{"formula": "Sc2AlGaP4", "sg": "P4/mmm", "xc": "MS2", "calculated band gap [eV]": 0.00}
{"formula": "ilmenite-type SnCaO₃", "xc": "HSE06@PBE", "calculated band gap [eV]": 4.72, "experiment": "band gap = 4.4 eV (powder, optical absorption)"}
{"formula": "PbGeSSe", "sg": "Pmc2₁", "xc": "HSE06@PBE", "calculated band gap [eV]": 1.17}
{"formula": "AlBN₂", "sg": "P3m1", "xc": "DFT-PBE", "calculated band gap [eV]": 4.18}
{"formula": "Pt₈GeSi₇", "sg": "Cm", "case": "+1% equibiaxial strain in (010), other strain components zero", "xc": "DFT-PBEsol", "calculated band gap [eV]": 0.00}
{"formula": "MoSTe", "sg": "R3m", "xc": "revTPSS", "calculated band gap [eV]": 0.00}
{"formula": "Bi₂Ru", "sg": "Pnnm", "xc": "rVV10", "calculated band gap [eV]": 0.00}
{"formula": "W₃NbSe₄Te₄", "sg": "Pm", "xc": "PBE+D3(BJ)", "calculated band gap [eV]": 0.00}
{"formula": "RhLi", "sg": "P6̄m2", "case": "under biaxial strain of -3% in the (0001) plane", "xc": "PBE+rVV10L", "calculated band gap [eV]": 0.00, "experiment": "unstrained RhLi (P-6m2): band gap = 0 eV (a metal, no gap)"}
{"formula": "Ta₅Ge₃", "sg": "I4/mcm", "case": "under biaxial strain of +1% in the (001) plane", "xc": "DFT-PBE", "calculated band gap [eV]": 0.00, "experiment": "unstrained Ta5Ge3 (α, I4/mcm): band gap = 0 eV (metallic, no gap)"}
{"formula": "Pt₃SSe₅", "sg": "P3m1", "case": "+3% equibiaxial strain in (0001), other strain components zero", "xc": "LDA+SOC", "calculated band gap [eV]": 0.00}
{"formula": "AlB₇N₈", "sg": "Imm2", "xc": "DFT-PBEsol", "calculated band gap [eV]": 2.77}
{"formula": "Pt₃SnS₄", "sg": "Pmmm", "xc": "DFT-PBE", "calculated band gap [eV]": 0.00}
{"formula": "CdBaAsF", "sg": "P4/nmm", "xc": "GW (G0W0@PBE)", "calculated band gap [eV]": 1.57}
{"formula": "SnSiS2Se2", "case": "sheet, +1.2% biaxial strain in its plane", "xc": "DFT-PBEsol", "calculated band gap [eV]": 0.15}
{"formula": "rock-salt MgSe", "sg": "Fm3̄m", "case": "+1.5% strain applied along the [110] axis", "xc": "GW (G0W0@PBE)", "calculated band gap [eV]": 2.68, "experiment": "unstrained MgSe (zincblende, F-43m): band gap = 4.0 eV"}
{"formula": "TiSiC2", "sg": "P3m1", "case": "at 12 GPa", "xc": "revPBE", "calculated band gap [eV]": 1.20}
{"formula": "Ge₅STe₄", "sg": "Cm", "case": "+2.4% equibiaxial strain in (001), other strain components zero", "xc": "DFT-r2SCAN", "calculated band gap [eV]": 0.55}
{"formula": "MoSnS₄", "sg": "Imma", "case": "at p = 1.5 GPa", "xc": "r2SCAN+rVV10", "calculated band gap [eV]": 0.00}
{"formula": "Ba₂SiO₄", "sg": "Pnma", "case": "at p = 6 GPa", "xc": "HSEsol", "calculated band gap [eV]": 6.55}
{"formula": "NbTaLi₂O₆", "sg": "I4mm", "xc": "GW (G0W0@PBE)", "calculated band gap [eV]": 3.58}
{"formula": "ZnSiO3", "sg": "Ibam", "xc": "PBE0@PBE", "calculated band gap [eV]": 6.23}
{"formula": "ZrTiS₄", "sg": "P3m1", "case": "-0.75% strain applied along the [112̄0] axis", "xc": "WC", "calculated band gap [eV]": 0.22}
{"formula": "Ni₃CoSi₈", "sg": "Imma", "xc": "DFT (LDA)", "calculated band gap [eV]": 0.00}